Calculated properties

At the r2SCAN level, trigonal Cl₆GeScTl [P312] shows a ΔEf of -1.65 eV atom⁻¹.
According to GAM, orthorhombic Ga₄PtY [Cmcm] (remark: doubtful: it includes the strain energy of another functional's geometry) has a ΔEf of -0.59 eV atom⁻¹.
At the r2SCAN-L level, monoclinic Ga₂NbV₂ [C2/m] (remark: doubtful: it includes the strain energy of another functional's geometry) shows a ΔEf of -0.20 eV atom⁻¹.
According to LDA, rhombohedral CdSe₂Te₃Zn₄ [R3m] (remark: doubtful: it includes the strain energy of another functional's geometry) has a ΔEf of -0.45 eV atom⁻¹.
According to r2SCAN, tetragonal Ga₂Mo₂Ti [P4/mbm] has a ΔEf of -0.28 eV atom⁻¹.
According to BEEF-vdW, orthorhombic RhV [Cmmm] (remark: doubtful: it includes the strain energy of another functional's geometry) has a ΔEf of -0.36 eV atom⁻¹.
According to r2SCAN, orthorhombic AuIn₃ [Pmmn] has a ΔEf of -0.15 eV atom⁻¹.
At the PBEsol level, tetragonal Al₄MnPd₃ [P4/mmm] shows a ΔEf of -0.72 eV atom⁻¹.
At the PBEsol level, orthorhombic Ga₂GdPd₂Si [Cmmm] shows a ΔEf of -0.77 eV atom⁻¹.
According to r2SCAN+D3(BJ), a sheet of Tl2O2ClBr [Pmm2] (1 layer) has a ΔEf of -0.81 eV atom⁻¹.
At the PBEsol level, chalcopyrite AgAlSe₂ shows a ΔEf of -0.57 eV atom⁻¹.
At the vdW-DF2 level, monoclinic NbO₄Sb [C2/c] (remark: doubtful: it includes the strain energy of another functional's geometry) shows a ΔEf of -2.33 eV atom⁻¹.
According to PET-OMat-S (machine-learned potential), monoclinic Cr₂NbTa₂Ti₃W₈ [Pm] has a ΔEf of 0.02 eV atom⁻¹.
At the SevenNet-l3i5 (machine-learned potential) level, monoclinic BiNiSn₆ [C2/m] shows a ΔEf of -0.01 eV atom⁻¹.
According to r2SCAN, tetragonal NbO₄V [P-42₁m] has a ΔEf of -2.87 eV atom⁻¹.
At the SevenNet-l3i5 (machine-learned potential) level, tetragonal Au₂Co₄Mn₂N [I4/mmm] shows a ΔEf of 0.02 eV atom⁻¹.
At the r2SCAN+SOC level, triclinic Mo₂Ta₃W₂ [P-1] (remark: doubtful: it includes the strain energy of another functional's geometry) shows a ΔEf of -0.09 eV atom⁻¹.
At the HSE06 level, BaSr2Ca4 [P3m1] (remark: doubtful: it includes the strain energy of another functional's geometry) shows a ΔEf of 0.04 eV atom⁻¹.
According to r2SCAN, Sc4BBi2 [I4/mmm] has a ΔEf of -0.75 eV atom⁻¹.
At the MACE-MPA-0 (machine-learned potential) level, orthorhombic CaP₂Pd₂Sr [Pmm2] shows a ΔEf of -1.02 eV atom⁻¹.
At the revTPSS level, chalcopyrite AgInTe₂ (remark: doubtful: it includes the strain energy of another functional's geometry) shows a ΔEf of -0.18 eV atom⁻¹. In the lab, it shows a formation enthalpy of -115 kJ/mol, or -0.298 eV per atom (at 298 K, by electromotive force measurements).
At the PET-MAD-S 1.6 (machine-learned potential) level, tetragonal Au₃BaGe [P4/nmm] shows a ΔEf of -0.58 eV atom⁻¹.
At the r2SCAN+SOC level, trigonal C₃Nb₂SiV₂ [P3m1] shows a ΔEf of -0.59 eV atom⁻¹.
At the r2SCAN+rVV10 level, tetragonal CoHfSi [P4/nmm] shows a ΔEf of -0.80 eV atom⁻¹.
According to PET-OMAD-S (machine-learned potential), ScZrZn2 [P4/mmm] has a ΔEf of -0.35 eV atom⁻¹.
At the LDA level, monoclinic Hg₂S₂SeTeZn₂ [Cm] (remark: doubtful: it includes the strain energy of another functional's geometry) shows a ΔEf of -0.39 eV atom⁻¹.
According to PET-OMat-S (machine-learned potential), orthorhombic AlAu₂ [Cmc2₁] has a ΔEf of -0.33 eV atom⁻¹. Experiment gives AlAu2 (γ) a formation enthalpy of -104.7 kJ/mol.
According to vdW-DF3-opt2, triclinic Al₁₂Hf₄Sc₃Zr [P1] (remark: doubtful: it includes the strain energy of another functional's geometry) has a ΔEf of -0.41 eV atom⁻¹.
According to r2SCAN, chalcopyrite GaAlAs2 [I-42d] has a ΔEf of -0.54 eV atom⁻¹.
According to PBEsol, tetragonal Hf₈OsRu₃Ti₄ [I4/mmm] has a ΔEf of -0.30 eV atom⁻¹.
At the r2SCAN+D3(BJ)-ATM level, a freestanding sheet of orthorhombic MoReS₃Te [Pmn2₁] (1L) shows a ΔEf of -0.48 eV atom⁻¹.
According to PBEsol, NaLi2Rh3S6 [R-3] has a ΔEf of -0.85 eV atom⁻¹.